First-principles data

At the PBE+D3(BJ) level, the (001) surface of rutile GeO2 in P42/mnm (4.4 Å film) shows an electron affinity χ of 6.4 eV.
At the PET-MAD-S 1.6+D3(BJ) (machine-learned potential) level, a free-standing 2D crystal of monoclinic indium gallium aluminum sulfide InGa2AlS6 in Cm (2 layers) shows a cleavage energy of 0.5 J/m^2.
At the PBE+D3(BJ) level, a (001)-oriented surface of clinopyroxene MgGeO3 (7.7 Å film) (remark: doubtful: it includes the strain energy of another functional's geometry) shows a surface formation energy of 1.6 J/m^2.
At the SevenNet-l3i5 (machine-learned potential) level, monoclinic In2Ga2AlAs2P3 in Cm shows a V/N of 24 Å^3/atom.
According to PBE, the point defect Mn_Ta in cubic Ta in Im-3m (3.12% Mn) has an a-axis lattice constant of 3.303 Å, an avg. dopant–NN distance (8 neighbors) of 2.767 Å and a relative variation of the volume per atom of -1.152 %.
According to r²SCAN, monoclinic HfZr2TiS6O2 in C2 (remark: doubtful: it includes the strain energy of another functional's geometry) has an energy relative to the composition-weighted average of HfZr2TiO8 and HfZr2TiS8 in their C222 forms of 207.7 meV atom⁻¹.
According to r2SCAN+rVV10, a neutral H interstitial in AlB2-type MgB2 in P6/mmm (24-atom cell) has an electronic DOS in a window of about ±0.4 eV centered on the Fermi energy of 0.187 states/eV per atom.
At the PBEsol level, EuGe2-type CaSi2 in P-3m1 shows a V/N of 21 Å^3/atom. Experiment gives CaSi2 (P-3m1) a volume of 22.25 Å³/atom (diffraction).
According to r²SCAN, a (001)-oriented surface of orthorhombic WP (12.5 Å film) has an E_vac − EF of 4.9 eV.
According to PBE, monoclinic Ge2TeS in Pm has a largest normal-mode wavenumber at the simulation cell's Brillouin-zone center of 259.9 cm⁻¹ and an energy relative to the composition-weighted average of GeTe and GeS in their R3m forms of 36.46 meV atom⁻¹.
According to r2SCAN+D4, tetragonal AgTeSe2 in I4/mmm (remark: doubtful: the cell and its end members may not have kept one structure) has an energy relative to the composition-weighted average of AgTe3 and AgSe3 in their Im-3m forms of -29.44 meV atom⁻¹.
According to WC, TiNbAlC in P-6m2 has an electronic DOS in a window of about ±0.4 eV centered on the Fermi energy of 0.344 states/eV per atom.